Simulation summary

Calculations on RhPt<sub>2</sub>Sn (space group P4/mmm) with r2SCAN meta-GGA yield a volume of 15.8 Å³ per atom.
With DFT-LDA, we obtain for Ag3RbS2 (space group P-4m2) (at 0.5 GPa) a volume of 21.4 Å³ per atom. As measured, Ag3RbS2 (C2/m) at ambient pressure has a volume of 23.08 Å³/atom (diffraction).
Calculations on RhAl3 (space group C2/c) with HSE06 hybrid DFT yield a volume of 14.6 Å³ per atom.
Calculations on NbNiCu (space group I4mm) with MACE-MPA-0 (machine-learned potential) yield a volume of 13.7 Å³ per atom.